NbWMo$_{2}$ in Cmm2 / GGA-PBE / density of states within about 0.2 eV of the Fermi energy 0.484 states/eV per atom / mean Fermi velocity ⟨v$_{F}$⟩ 6.854 10⁵ m/s / Voigt–Reuss–Hill shear modulus 109.6 GPa / Young's modulus E in the Hill approximation 286.4 GPa / Hill-averaged Poisson ratio 0.306 / longitudinal sound velocity v$_{l}$ (polycrystalline) 5.750 km/s
PtCuAl$_{4}$ in I422, (100) surface, 12.2 Å slab / WC / density of states within about 0.2 eV of the Fermi energy 0.415 states/eV per atom
LaScSi in I4/mmm, (100) surface, 4.3 Å slab / WC / density of states within about 0.2 eV of the Fermi energy 1.219 states/eV per atom
Th2Al, (101) film, about 9 Å thick, with Ga for the outermost Al / GGA-PBEsol / density of states within about 0.2 eV of the Fermi energy 1.188 states/eV per atom
MoSiC2 in P63mc, (11-20) surface, 6.2 Å film / GGA-PBE / density of states within about 0.2 eV of the Fermi energy 0.426 states/eV per atom
W2MoSi6 in Fmmm, (110) surface, 5.9 Å film / GGA-PBE / density of states within about 0.2 eV of the Fermi energy 0.544 states/eV per atom
MoReS$_{2}$Te$_{2}$ in Cm / PBE+rVV10L / density of states within about 0.2 eV of the Fermi energy 0.438 states/eV per atom
TiIrSi$_{2}$ in Pmc2$_{1}$, (010) surface, 9.3 Å slab / r²SCAN / density of states within about 0.2 eV of the Fermi energy 0.614 states/eV per atom
ZrTi$_{2}$C$_{3}$ in P$\bar{3}$m1, (10$\bar{1}$0) surface, 8.2 Å slab / r²SCAN / density of states within about 0.2 eV of the Fermi energy 0.596 states/eV per atom
PbBi in Fm$\bar{3}$m, (001) surface, 16.0 Å slab / WC / density of states within about 0.2 eV of the Fermi energy 0.737 states/eV per atom
Zr$_{2}$CoP in P2$_{1}$/m, (010) surface, 3.6 Å slab / GGA-PBE / density of states within about 0.2 eV of the Fermi energy 1.011 states/eV per atom
Ti$_{2}$ZrCN$_{2}$ in P3m1, (11$\bar{2}$0) surface, 4.6 Å slab / r²SCAN / density of states within about 0.2 eV of the Fermi energy 0.324 states/eV per atom
MnCoPdNi in Pmm2, (110) surface, 6.4 Å film / GGA-PBEsol / density of states within about 0.2 eV of the Fermi energy 0.956 states/eV per atom / spin polarisation in the vicinity of the Fermi level -61.61 % / largest on-site spin moment 3.732 μ_B
Ti4CN3 in R-3m / DFT-LDA / density of states within about 0.2 eV of the Fermi energy 0.367 states/eV per atom
NbS$_{2}$ in P$\bar{3}$m1, free-standing 2D crystal, 2 ML / DFT-LDA / density of states within about 0.2 eV of the Fermi energy 0.575 states/eV per atom
FeB in Pnma / GGA-PBE / density of states within about 0.2 eV of the Fermi energy 0.772 states/eV per atom / spin polarisation in the vicinity of the Fermi level -76.05 % / largest on-site spin moment 1.186 μ_B [experimental value: ordered moment = 1.1 μB (for Fe, 4 K, magnetisation)]
AuO$_{2}$ in I4$_{1}$/amd, (001) surface, 11.8 Å slab / PBE+D3(BJ) / density of states within about 0.2 eV of the Fermi energy 0.806 states/eV per atom
ordered PdSn$_{0.5}$Ge$_{0.5}$ in Pmn2$_{1}$, (100) surface, 7.1 Å slab / GGA-PBE (remark: doubtful) / density of states within about 0.2 eV of the Fermi energy 0.424 states/eV per atom
CSi4 in C2/m, (110) surface, 7.1 Å film / DFT-LDA (remark: doubtful) / density of states within about 0.2 eV of the Fermi energy 0.177 states/eV per atom
V$_{2}$MnFe in P4/mmm, (110) surface, 6.0 Å slab / DFT-LDA / density of states within about 0.2 eV of the Fermi energy 1.107 states/eV per atom / spin polarisation in the vicinity of the Fermi level -15.53 % / largest on-site spin moment 0.461 μ_B
FeSi-type ReSi / GGA-PBE / density of states within about 0.2 eV of the Fermi energy 0.642 states/eV per atom
CoCuGaAs in Pmn2$_{1}$, (010) surface, 5.8 Å slab / RPBE / density of states within about 0.2 eV of the Fermi energy 0.751 states/eV per atom
fluorite-type CoSi$_{2}$ in Fm$\bar{3}$m, (111) surface, 15.3 Å slab / GGA-PBEsol / density of states within about 0.2 eV of the Fermi energy 0.450 states/eV per atom
YAlGe in Cmcm, (100) surface, 8.1 Å slab / r²SCAN / density of states within about 0.2 eV of the Fermi energy 0.414 states/eV per atom